strontium silver silicide (SrAgSi₃) (I4mm), (110) plane strained biaxially by +1.2% by r2SCAN+D3(BJ) -> density of electronic states g(E) within roughly 0.2 eV on either side of the Fermi level 0.212 states/eV per atom, E_strained − E_unstrained 2.141 meV atom⁻¹, direction-averaged in-plane stress σ_ip (positive for tension) 1.470 GPa
Mn2OsSi (Pmmm), +2.4% biaxial strain in the (100) plane by OFR2 (remark: doubtful) -> V/N 12.4 Å^3/atom
CaPb4Se2S3 (C2/m) by GGA-PBEsol -> V/N 26.3 Å^3/atom
cesium rubidium nickel oxide (Cs₃RbNi₂O₄) (Amm2) by GGA-PBEsol -> arithmetic mean of the Voigt and Reuss shear moduli 10.28 GPa, VRH-averaged elastic modulus E 27.24 GPa, highest zone-center phonon frequency of the computed cell 838.1 cm⁻¹, largest single-site spin moment (m_max) 1.201 Bohr magnetons, Cs₂NiO₂–Rb₂NiO₂ mixing energy (I4/mmm endmembers as reference) 5.318 meV atom⁻¹, Poisson's ratio ν_H in the Hill approximation 0.325
AlGa₂PSb₂ (P3m1), (10-10) plane strained biaxially by -2% by GGA-PBEsol -> density of electronic states g(E) within roughly 0.2 eV on either side of the Fermi level 0.042 states/eV per atom, E_strained − E_unstrained 7.882 meV atom⁻¹, direction-averaged in-plane stress σ_ip (positive for tension) -2.517 GPa
Ta₂GeSi₃ (Amm2) by GGA-PBEsol -> E_form -0.44 eV atom⁻¹
strontium calcium magnesium selenide (SrCa₃Mg₂Se₆) (C2) by AM05 (remark: doubtful: the cell and its end members may not have kept one structure) -> Ca₂MgSe₃–Sr₂MgSe₃ mixing energy (Immm endmembers as reference) 4.946 meV atom⁻¹
intermetallic Ti₃Co (Immm), shear strain of +3% between the [100] and [001] directions by GGA-PBEsol (remark: without LO-TO splitting) -> highest Γ-point phonon frequency 314 cm⁻¹
Ca₄Sr₂TeSeS₄ (C2) by optB86b-vdW (remark: doubtful: it includes the strain energy of another functional's geometry) -> E_form -2.18 eV atom⁻¹
intermetallic Rb₂LiBi (Cmcm) by HSE06 -> lattice parameter a 11.26 Å, lattice constant b 8.926 Å, cell length c 6.628 Å, volumetric mass density 3.857 g cm⁻³, mean distance to the closest neighbouring atom 3.272 Å, shortest Bi–neighbor distance in the first coordination shell 2.752 Å
barium aluminum niobium oxide (Ba₂AlNbO₆) (Fm-3m) by Hartree-Fock -> lowest optical phonon frequency at Γ (imaginary shown as negative) 151.3 cm⁻¹
BPS₄ (I222) by r2SCAN+D3(BJ) -> V/N 21.6 Å^3/atom; vs expt.: volume 22.15 Å³/atom (diffraction)
intermetallic Ta₂NbWRu₂ (Cmmm), [001] axis strained uniaxially by -3% by r²SCAN -> lattice parameter a 4.515 Å, lattice constant b 13.67 Å, cell length c 3.091 Å, volumetric mass density 14.64 g cm⁻³, mean distance to the closest neighbouring atom 2.728 Å, shortest Ru–neighbor distance in the first coordination shell 2.725 Å
hafnium niobium nitride (HfNbN₂) (P-6m2), superlattice period 1 + 1 by HSE06 (remark: doubtful: it includes the strain energy of another functional's geometry) -> E_form -1.45 eV atom⁻¹
intermetallic YCuAl₅ (P4/mmm) by r²SCAN -> E_form -0.30 eV atom⁻¹
ZnPb₂O₂I₂ (C2/m) by r2SCAN+rVV10 (remark: without LO-TO splitting) -> highest Γ-point phonon frequency 543 cm⁻¹